Computed values

In2Al3P4As in R3m, #160; GGA-PBEsol; static εr 12.0
HfMoO5 in C2/m, #12, under uniaxial strain of -0.8% in the [100] direction; GGA-PBEsol; frequency of the lowest Γ-point optical mode (negative values denote imaginary frequencies) 46.17 cm^-1
CuAu-type copper indium telluride, pressure: 2 GPa; PET-MAD-S 1.6 (machine-learned potential); isotropic shear modulus μ (Hill approximation) 17.14 GPa; polycrystalline Young's modulus (Hill) 46.71 GPa; second-order elastic constant C11 86.12 GPa; second-order elastic constant C12 32.94 GPa; second-order elastic constant C13 50.69 GPa; second-order elastic constant C33 69.06 GPa; vs observed: CuInTe2 (chalcopyrite, I-42d) at ambient pressure: Young's modulus = 64 GPa (ultrasound)
alpha2-Ti3Ga; GGA-PBEsol; average volume per atom 15.8 Å^3/atom; vs observed: volume = 16.54 Å³/atom (diffraction)